formula; space group; case; functional; remark; result; measured
Al5GaAsP5; Pmm2; neutral phosphorus on the aluminum site (next to 1 As and 3 P), 24-atom host supercell, chemical potentials taken from the elemental phases; r2SCAN; doubtful: it includes the strain energy of another functional's geometry; formation energy 3.35 eV; -
MoN; P6_3/mmc; -; PBEsol; -; electronic density of states near the Fermi level (within about 0.2 eV) 0.395 states/eV per atom; -
(11-20)-oriented ordered Al0.5In0.5N surface; R-3m; 6.1 Å slab; LDA; -; surface energy γ 2.03 J/m2; -
CaHBr; P4/nmm; -; r²SCAN+D4; doubtful: it includes the strain energy of another functional's geometry; ΔEf -1.63 eV atom⁻¹; -
PbSrTe2; R-3m; -; PBE; -; "lattice parameter a 4.707 angstrom; lattice parameter c 23.12 angstrom; density ρ 6.178 g/cm³; avg. NN distance rNN 3.321 angstrom; min. internuclear distance 3.310 angstrom"; -
PtNiGeSi; P21; -; PET-OMat-S (machine-learned potential); without LO-TO splitting; maximum zone-center phonon frequency (no LO-TO splitting) 356 1/cm; -
ordered Sn0.5Ge0.25Si0.25O2; Imm2; indium at the tin position (site 1 of 2), 1 of 8 replaced; vdW-DF-cx; doubtful: it includes the strain energy of another functional's geometry; substitutional energy 1.78 eV; -
VLu2AsO8; I-4m2; -; PBEsol; -; average volume per atom 12.6 Å³/atom; -
ordered La2Hf1.5Ti0.5O7; R-3m; -; MACE-MPA-0 (machine-learned potential); -; ΔEf -3.69 eV atom⁻¹; -
Al9Fe2Ba; P6/mmm; neutral native barium interstitial, 24-atom host supercell, chemical potentials taken from the elemental phases; PBEsol; doubtful; formation energy 4.57 eV; -
InAgTe2; I-42d; neutral vacancy on the tellurium sublattice, 32-atom simulation cell; r2SCAN; -; "average outward movement of the atoms coordinating the defect site 0.082 angstrom; maximum host-atom displacement 0.778 angstrom"; -
LuYSiGeO7; P1; -; PBEsol; -; ΔEf -3.00 eV atom⁻¹; -
LiSbTe2; P-421m; -; PBEsol; -; "lattice parameter a 7.345 angstrom; lattice parameter c 4.275 angstrom; density ρ 5.527 g/cm³; avg. NN distance rNN 2.866 angstrom; min. internuclear distance 2.828 angstrom"; -
(0 0 1)-oriented B1 RbCl surface; -; 16.7 Å slab; MS2; -; theoretical bandgap 5.37 eV; bulk RbCl (rocksalt, Fm-3m): band gap 8.2 eV (80 K, direct, Γ15(3/2)-Γ1 interband threshold, optical absorption)
(1 1 0)-oriented cubic ZnTe surface; -; 10.9 Å slab; MACE-MPA-0 (machine-learned potential); -; surface energy γ 0.20 J/m2; surface energy 0.56 J/m² ((110) face, fracture energy, fracture experiments)
(1 0 0)-oriented Ag2KSbTe4 surface; I-42m; 18.3 Å slab; PBEsol; -; "avg. NN distance rNN 2.815 angstrom; slab thickness d between the centres of the outermost atoms 17.75 angstrom; min. internuclear distance 2.697 angstrom"; -
(10-10)-oriented wurtzite InP surface; -; 10.8 Å slab; r2SCAN; -; "avg. NN distance rNN 2.513 angstrom; slab thickness d between the centres of the outermost atoms 8.938 angstrom; min. internuclear distance 2.449 angstrom"; -
δ′-Ti2N; -; -; PET-OMAD-S (machine-learned potential); -; ΔEf -1.48 eV atom⁻¹; Ti2N (P42/mnm): formation enthalpy -397.4 kJ/mol (handbook value quoted as experimental)
(1 0 0)-oriented WNbSi4 surface; Cmmm; 6.9 Å slab; r2SCAN; -; E_vac − EF 4.18 eV; -
Hg6STe5; P3m1; neutral Te-on-Hg antisite (site 3 of 6), 36-atom cell, from the pure elements; PBE+D3(BJ); doubtful: it includes the strain energy of another functional's geometry; formation energy 1.87 eV; -
(1 1 0)-oriented rocksalt LaSe surface; Fm-3m; 12.7 Å slab; LDA; -; surface energy γ 1.09 J/m2; -
In4Te3; R-3m; neutral vacancy on the indium sublattice (next to 3 In and 3 Te), 28-atom supercell, In-rich conditions; RPBE; doubtful: it includes the strain energy of another functional's geometry; formation energy 0.23 eV; -
ordered Ge0.8Si0.2; Imma; neutral native silicon interstitial, 30-atom supercell, Si-rich conditions; PBEsol; -; formation energy 3.00 eV; -
Ga3AsSbP; Cm; -; PBE+D3; doubtful: it includes the strain energy of another functional's geometry; E_mix (ref. Ga3AsSb2 and Ga3AsP2, both Cmc21) 22.78 meV per atom; -